LiBaCoH₆ in F4̄3m / MACE-MPA-0 (machine-learned potential) / volume: 11.7 Å³/atom
Ni₄RhAl₅ in P4/mmm / GGA-PBEsol / volume: 12.0 Å³/atom
Cs3RbLi2BiAs in P3m1 / GGA-PBEsol / volume: 40.5 Å³/atom
CdTe in P3̄m1 / HSE06+D3(BJ) / volume: 31.7 Å³/atom; vs experiment: CdTe (F-43m): volume 34.01 Å³/atom (diffraction)
FeCoNi₂B₄ in Pm, -3% uniaxial strain along [100] / GGA-PBEsol / volume: 7.6 Å³/atom
Ca₂CoAu₃ in C2/m / PET-OMat-S (machine-learned potential) / volume: 20.1 Å³/atom
Ga₅Al₃Se₇S in P3m1 / MACE-MPA-0+D3(BJ) (machine-learned potential) / volume: 24.5 Å³/atom
Ni₃Te₄ in R3̄m, at 15 GPa / GGA-PBEsol / volume: 17.3 Å³/atom
FeCo4Pt6Cu in Pmm2 / SevenNet-l3i5 (machine-learned potential) / volume: 13.5 Å³/atom
cubic perovskite SrNbO₃, +2% biaxial strain in the (001) plane / MACE-MPA-0 (machine-learned potential) / volume: 14.0 Å³/atom; vs experiment: unstrained SrNbO3 (Pnma): volume 13.07 Å³/atom (diffraction)
ordered Zr₀.₅Ti₁.₅B in P1̄, +1.5% biaxial strain in the (100) plane / GGA-PBEsol / volume: 13.9 Å³/atom
SnSi₂O₆ in C222, at 5 GPa / GGA-PBEsol / volume: 15.2 Å³/atom
C₉H₁₀As₂ in P2₁ / r2SCAN+D3(BJ) / volume: 11.4 Å³/atom
CrV₂NbN₄ in C2/m / MACE-MPA-0 (machine-learned potential) / volume: 9.2 Å³/atom
NbNi3Si2 in C2/m / GGA-PBEsol / volume: 12.3 Å³/atom
HfTiZr₂Te₈ in C2 / rev-vdW-DF2 / volume: 29.0 Å³/atom
B20 CrGe in P213, +0.75% uniaxial strain along [111] / r²SCAN (remark: doubtful) / volume: 13.9 Å³/atom
RuAl₂ in I4/mmm, -1.5% biaxial strain in the (100) plane / SCAN / volume: 13.3 Å³/atom
Mn₃Fe in P6₃/mmc / MEAM (force field) / volume: 12.2 Å³/atom
YScO₃ in Pnma / r²SCAN / volume: 12.3 Å³/atom
CI₃F₃Ge in C2/m / r2SCAN+D3(BJ)-ATM / volume: 30.4 Å³/atom
ordered Mn₈Si₀.₅Ge₀.₅ in C2/m / PET-OMat-S (machine-learned potential) / volume: 11.1 Å³/atom
Sn2GeSi5 in Ima2 / r²SCAN / volume: 23.9 Å³/atom
In3Al2BP6 in P3m1 / GFN1-xTB (tight binding) / volume: 22.5 Å³/atom